[r2SCAN meta-GGA] SrPtAs (P-6m2): magnetic moment = 0.00 Bohr magnetons per atom
[r2SCAN meta-GGA] TlSnSeCl (Pmmn): electron band mass = 0.21 m0
[r2SCAN meta-GGA] Ba2Cu2ThS5 (C2/m): volume = 24.0 Å^3/atom; vs measured: volume = 23.49 Å³/atom (100 K, diffraction)
[r2SCAN meta-GGA] Sc4N3S (R-3m): electrical resistivity of a square nanowire 8 nm wide at 300 K (r2SCAN) = 30.8 micro-ohm cm, phonon-limited mass resistivity at 300 K = 79.3 μΩ cm g/cm³
[r2SCAN meta-GGA] Ba3Cu2Te (P3m1): crystallographic density Dx = 4.72 g/cm^3, energy above the convex hull of competing phases = 88 meV/atom, cohesive energy per atom = 3.34 eV atom⁻¹, density of states at the Fermi energy = 0.50 per eV per atom
[r2SCAN+rVV10] C10H8 (P21/c): crystallographic density Dx = 1.30 g/cm^3, energy above the convex hull of competing phases = 139 meV/atom, cohesive energy per atom = 5.32 eV atom⁻¹
[DFT (PBE)] PdHgCd2 (I4/mmm): magnetic moment = 0.00 Bohr magnetons per atom
[DFT (PBEsol)] AcB6 (Pm-3m): electrical resistivity due to phonon scattering at 300 K along the least resistive direction = 4.87 micro-ohm cm, ρ_max/ρ_min over crystal directions = 1.00, electron-phonon resistivity at 77 K in the Ziman approximation = 0.59 micro-ohm cm, temperature coefficient of resistivity (TCR) due to electron-phonon scattering at 300 K = 0.50 % per K, electron mean free time in the Drude model at 300 K = 29.5 fs, DFT-PBEsol intraband plasma frequency = 5.84 eV
[r2SCAN meta-GGA] CaNiSi3 (P4mm): volume = 16.2 Å^3/atom
[r2SCAN+D4] dimercury sulfate (Hg2SO4) (Pmma): conduction-band density of states effective mass = 0.39 m0, minimum CB to CB+1 separation ΔE_min around the CBM = 1.61 eV, electron effective mass in the lightest direction = 0.20 m0, m*e along the heaviest axis = 0.61 m0, CB to CB+1 separation ΔE at the CBM k-point = 1.84 eV, hole density-of-states effective mass = 0.61 m0
[r2SCAN meta-GGA] LiBeGe (P4/nmm): electrical resistivity of a square nanowire 8 nm wide at 300 K (r2SCAN) = 26.2 micro-ohm cm
[a calculation of effective masses (r2SCAN on HSE06's structure, without spin-orbit coupling)] cadmium metaarsenate (CdAs2O6) (P-31m): r2SCAN-calculated average mh* = 2.21 m0, conduction-band density of states effective mass = 0.29 m0, electron effective mass in the lightest direction = 0.28 m0, m*e along the heaviest axis = 0.33 m0, CB to CB+1 separation ΔE at the CBM k-point = 3.12 eV, hole density-of-states effective mass = 8.61 m0
[r2SCAN meta-GGA] Ba2YVO6 (Amm2): E_f = -3.22 eV atom⁻¹
[HSE06 hybrid DFT] SrHg(SCN)4 (I222): computed band gap = 3.16 eV
[r2SCAN with spin-orbit coupling] tungsten diarsenide (WAs2) (C2/m): band gap calculated with r2SCAN including spin-orbit coupling = 0.00 eV, r2SCAN topological gap = 0.00 eV
[r2SCAN+rVV10] TlGeCl3 (R3c): crystallographic density Dx = 4.51 g/cm^3, cohesive energy per atom = 3.14 eV atom⁻¹